DFT results

| crystal | symmetry | case | method | remark | result | expt. |
|---|---|---|---|---|---|---|
| La3Pt2 | R-3 | - | r²SCAN | - | N(E) within ~0.4 eV of EF 0.910 states/eV per atom | - |
| FeSeS(001) surface | P213, cubic | 11.0 Å thick film | HSE | - | surface formation energy 0.9 J/m^2 | - |
| Mg3RhAl3Si2(10-10) surface | P-62m, hexagonal | 11.6 Å thick film | r²SCAN+SOC | - | N(E) within ~0.2 eV of EF 0.316 states/eV per atom | - |
| NbW3Mo2 | P4/mmm, tetragonal | - | WC | doubtful: it includes the strain energy of another functional's geometry | heat of formation -0.1 eV/atom | - |
| Sn5S6Se4 | - | S-site As (As_S) (site 2 of 3) in a sheet, 1 out of 12 | r²SCAN+rVV10 | - | vacuum work function 6.4 eV | - |
| ZrNiSi(100) surface | Imm2, orthorhombic | 5.9 Å thick film | r²SCAN | - | calculated energy band gap 0.0 eV | - |
| GeRhTe3 | - | neutral antisite Ge on the Te sublattice (Ge_Te) in a sheet, supercell of 30 atoms | HSE | - | calculated largest Eg near the Fermi energy 0.814 eV; calculated E_gap (HOMO-LUMO) 0.814 eV | - |
| L12 Pt3Ag | Pm-3m | V substituting for Ag, 1 in 8 | HSE | doubtful | energy of substitution -2.4 eV | - |
| tin niobate (SnNb2O6) | C2/c, monoclinic | (001) surface plane, 8.3 Å thick film | HSE | - | electron affinity (EA) 3.9 eV | - |
| TaRh2Ni(100) surface | I4/mmm, tetragonal | 5.8 Å thick film | GGA-PBEsol | - | surface formation energy 2.8 J/m^2 | - |
| Rh2In9 | P21/c, monoclinic | Rh-site Pt (Pt_Rh), 1 out of 8 | HSE | - | N(E) within ~0.4 eV of EF 0.275 states/eV per atom | - |
| La2Fe2GeSi | P4mm, tetragonal | neutral antisite Ge on the Si sublattice (Ge_Si), 24-site supercell, all Δμ = 0 relative to the elemental phases | MACE-MPA-0 (machine-learned potential) | - | formation energy E_f 0.3 eV | - |
| ZrIr2Si(001) surface | Cmcm, orthorhombic | 3.4 Å thick film | HSE | - | calculated energy band gap 0.0 eV | - |
| wolframite-type scandium orthoniobate | - | Nb-site Re (Re_Nb), with 25% rhenium | GGA-PBEsol | - | calculated largest Eg near the Fermi energy 2.251 eV; calculated E_gap (HOMO-LUMO) 0.141 eV | undoped ScNbO4 (monoclinic wolframite-type, P2/c): band gap = 4.8 eV (powder, UV-vis diffuse reflectance) |
| Ti3Mn8Al | P3m1, trigonal | Ti-site Zr (Zr_Ti) (next to 3 Al, 12 Mn and 1 Ti), 1 out of 9 | GGA-PBEsol | - | N(E) within ~0.4 eV of EF 1.141 states/eV per atom | - |
| BaCaZn | C2/m, monoclinic | - | WC | doubtful: it relaxed to a cell whose proportions differ from the given one's by over 8% | heat of formation -0.1 eV/atom | - |